{"compound": "InTa", "space_group": "Pm-3m", "method": "PET-MAD-S 1.6 (machine-learned potential)", "atomic volume [A^3/atom]": 19.3}
{"compound": "MoSiC2", "space_group": "P6_3mc", "system": "(10-10) surface, 13.4 Å film", "method": "GGA-PBEsol", "average DOS within approximately ±0.2 eV of the Fermi level [states/eV per atom]": 0.405}
{"compound": "ScCu3In2O6", "space_group": "C2/m", "system": "(010) surface, 4.9 Å film", "method": "GGA-PBEsol", "ionization potential [eV]": 4.66}
{"compound": "IrNiGeSi", "space_group": "Pmm2", "method": "GGA-PBE", "atomic volume [A^3/atom]": 13.5}
{"compound": "hexagonal perovskite cesium magnesium trichloride", "system": "(11-20) surface, 11.2 Å film", "method": "GGA-PBE", "calculated lowest direct band-gap energy E_dir [eV]": 4.569, "experimental value": "bulk CsMgCl3 (P63/mmc): band gap 8.5 eV"}
{"compound": "Ca2Ge", "space_group": "Pnma", "system": "(010) surface, 7.2 Å film", "method": "LDA", "remark": "doubtful: it includes the strain energy of another functional's geometry", "surface energy [J m-2]": 1.00}
{"compound": "Ba4Se3S5", "space_group": "P1", "method": "MACE-MPA-0+D3(BJ) (machine-learned potential)", "shear sound speed (polycrystalline) [km s⁻¹]": 1.575, "θD^el [K]": 168.7}
{"compound": "orthorhombic zinc silicon nitride", "system": "(1 0 0) surface, 13.1 Å film", "method": "GGA-PBE", "ionization potential [eV]": 5.46}
{"compound": "IrTiSi2", "space_group": "P2_1/m", "method": "GGA-PBEsol", "a-axis length [Å]": 4.643, "b-axis lattice constant [Å]": 3.992, "unit-cell parameter c [Å]": 6.105, "theoretical density [g/cm3]": 8.816, "⟨dNN⟩ [Å]": 2.426, "conventional unit-cell parameter β [°]": 99.48}
{"compound": "InAsSb2Se2Te4", "space_group": "Imm2", "method": "GGA-PBEsol", "formation energy [eV atom⁻¹]": -0.03}
{"compound": "C15b SnCu4Mg", "method": "LAK", "average DOS within approximately ±0.4 eV of the Fermi level [states/eV per atom]": 0.183}
{"compound": "Th3B2C3", "space_group": "P2/m", "system": "(1 1 0) surface, 5.2 Å film", "method": "GGA-PBEsol", "surface energy [J m-2]": 1.15}
{"compound": "In3AlSc2N6", "space_group": "C2/m", "system": "(0 1 0) surface, 14.3 Å film", "method": "r²SCAN", "electron affinity χ [eV]": 3.21}
{"compound": "TiSiC2", "space_group": "R3m", "system": "neutral native Ti interstitial (Ti_i), 28-atom cell", "method": "GGA-PBE", "largest displacement of a host atom [Å]": 0.873}
{"compound": "CrB-type niobium monoboride", "system": "(0 0 1) surface, 4.8 Å film", "method": "GGA-PBEsol", "remark": "doubtful: it includes the strain energy of another functional's geometry", "surface energy [J m-2]": 3.60}
{"compound": "niobium metal (Nb)", "system": "(110)-cut slab, about 12 Å thick, with V for the outermost Nb", "method": "GGA-PBE", "net magnetic moment μ [μB per atom]": 0.59}
{"compound": "In4CuAg", "system": "(100)-cut slab, about 10 Å thick, with Al for the outermost In", "method": "GGA-PBEsol", "⟨dNN⟩ [Å]": 2.643, "distance between the outermost atomic planes [Å]": 7.610, "substituent–host nearest-neighbor distance in the film [Å]": 2.474}
{"compound": "NbMo", "space_group": "Cmmm", "system": "(100) surface, 8.1 Å film", "method": "GGA-PBE", "electron work function [eV]": 3.73}
{"compound": "silver indium telluride (AgInTe2)", "space_group": "R3m", "system": "(11-20) surface, 9.2 Å film", "method": "GGA-PBEsol", "surface energy [J m-2]": 0.22}
{"compound": "wurtzite aluminium phosphide", "system": "(11-20) surface, 13.5 Å film", "method": "HSE06@PBE", "ionization potential [eV]": 6.19}
{"compound": "Ti3WC4", "space_group": "R-3m", "system": "Hf at the Ti position (Hf_Ti) (site 2 of 2), 1 in 12", "method": "r²SCAN", "average DOS within approximately ±0.4 eV of the Fermi level [states/eV per atom]": 0.255}
{"compound": "Mo3Al8", "space_group": "C2/m", "system": "neutral Mo vacancy (11-fold site), 33-atom cell", "method": "r2SCAN+D3(BJ)-ATM", "average DOS within approximately ±0.4 eV of the Fermi level [states/eV per atom]": 0.249}
{"compound": "titanium monosilicide (TiSi)", "space_group": "Cmmm", "system": "(1 0 0) surface, 5.4 Å film", "method": "LDA", "⟨dNN⟩ [Å]": 2.614, "film thickness measured between the outermost atomic centers [Å]": 3.658, "shortest interatomic distance [Å]": 2.604}
{"compound": "TiZr3Se8", "space_group": "Pmm2", "system": "freestanding sheet, 2 layers", "method": "HSE03", "remark": "doubtful: differences from other cells or methods may come from unequal k-meshes, smearings or other settings", "calculated lowest direct band-gap energy E_dir [eV]": 1.126}
{"compound": "Zn2SSe", "space_group": "P-4m2", "system": "neutral missing S atom (v_S), 32-atom cell, from the pure elements", "method": "PET-OMat-S (machine-learned potential)", "ΔEf [eV]": 3.51}
{"compound": "B4N2AsP", "space_group": "Pm", "method": "GGA-PBEsol", "theoretical density [g/cm3]": 4.004, "⟨dNN⟩ [Å]": 1.695, "average distance from P to its 4 nearest neighbors [Å]": 1.893, "average distance from As to its 4 nearest neighbors [Å]": 1.950}
{"compound": "IrMo", "space_group": "P-6m2", "system": "(11-20) surface, 8.2 Å film", "method": "LDA", "remark": "doubtful", "average DOS within approximately ±0.2 eV of the Fermi level [states/eV per atom]": 1.024}
{"compound": "Ta3Ge4Si2", "space_group": "C2", "method": "SevenNet-l3i5 (machine-learned potential)", "atomic volume [A^3/atom]": 15.9}
{"compound": "beta-cesium chromium trichloride", "method": "vdW-DF", "remark": "not the ground state", "net magnetic moment μ [μB per atom]": 0.80}
{"compound": "HfTiN", "space_group": "Cmmm", "system": "(010) surface, 15.1 Å film", "method": "PET-OMAD-S (machine-learned potential)", "surface energy [J m-2]": 2.42}
{"compound": "Ga3PAsSb", "space_group": "Imm2", "method": "GGA-PBE", "atomic volume [A^3/atom]": 24.9}
{"compound": "karrooite (MgTi2O5)", "space_group": "Cmcm", "method": "r²SCAN", "a-axis length [Å]": 3.738, "b-axis lattice constant [Å]": 9.728, "unit-cell parameter c [Å]": 10.00, "theoretical density [g/cm3]": 3.652, "⟨dNN⟩ [Å]": 1.891, "shortest interatomic distance [Å]": 1.811, "experimental value": "a = 3.745, b = 9.728, c = 9.99 Å (diffraction, on the paper's own axes), density 3.58 g/cm³"}